Ti2Pt2GeSi in R3m, +2% biaxial strain in the (11-20) plane; PW91 (remark: doubtful); electron effective mass: 0.52 m_e
TiSn$_{3}$S$_{5}$Se$_{3}$ in No. 156, uniaxial strain ∥ [1-100]: -2.4%; PBE+D3(BJ) (remark: doubtful: the cells may differ in a second way, such as a distortion that only some of them made, so their differences needn't come from the stated change); energy relative to the unstrained cell: 4.781 meV/atom
CdZnSi2S6 in R3, +1.12% shear strain between [11-20] and [1-100]; PBEsol; electron effective mass: 0.57 m_e
MgZn5O6 in P3m1, +1% biaxial strain in the (0001) plane; PBE; electron effective mass: 0.18 m_e
InGaO$_{3}$ in No. 8, (100) plane strained biaxially by -1.5%; MACE-MPA-0 (machine-learned potential); volume: 12.4 Å³/atom [experiment: unstrained InGaO3 (P63/mmc): volume 11.42 Å³/atom (diffraction)]
Ga3AsP2O12 in C2; r2SCAN; theoretical band gap: 4.65 eV
Zn$_{2}$SeTe in No. 115; PET-OMat-S (machine-learned potential); elastic Debye temperature: 233.7 K
SiO2 in P6222, at 10 GPa; HSE06; theoretical smallest direct gap: 7.610 eV [experiment: SiO2 (P42/mnm) at ambient pressure: optical gap 8.75 eV (single crystal, 290 K, optical absorption threshold)]
PbSrSn$_{2}$O$_{6}$ in No. 123; PBE (remark: doubtful); hole mass (harmonic mean over directions): 1.393 m_e
infinite-layer SrFeO$_{2}$ in No. 123, magnetic moments reversed on every other (110) plane; optB88-vdW; density of states within about 0.4 eV of the Fermi level: 0.391 states/eV per atom; largest spin moment on one atom: 3.296 μB; energy relative to the ferromagnetic start: 100.2 meV per Fe atom [experiment: SrFeO2 (P4/mmm): ordered moment 3.6 μB (for Fe, 10 K, neutron powder diffraction)]
TiO$_{2}$ (titanium dioxide) in No. 20; PBEsol; theoretical band gap: 3.22 eV [experiment: TiO2 (TiO2(B)): band gap 3.0 eV (n-type)]
TiSiC$_{2}$ in No. 160, (0001) plane strained biaxially by +2%; HSEsol; theoretical smallest direct gap: 2.272 eV
TmFe4B in P6/mmm; PBE; volume: 12.8 Å³/atom
ZrTiMo$_{2}$Si$_{4}$ in No. 25; PET-OMat-S (machine-learned potential); lowest optical phonon at the zone centre (negative if imaginary): -49.58 cm⁻¹
Bi3SbTe6 in R3m, -2.4% biaxial strain in the (0001) plane; PBE+D3; volume: 33.7 Å³/atom
PbSiCSn in R3m, +0.75% shear strain between [1-100] and [0001]; LDA; density of states within about 0.2 eV of the Fermi level: 0.313 states/eV per atom; mean Fermi velocity: 9.126 10⁵ m/s; energy relative to the unstrained cell: -0.018 meV/atom; shear stress: -0.039 GPa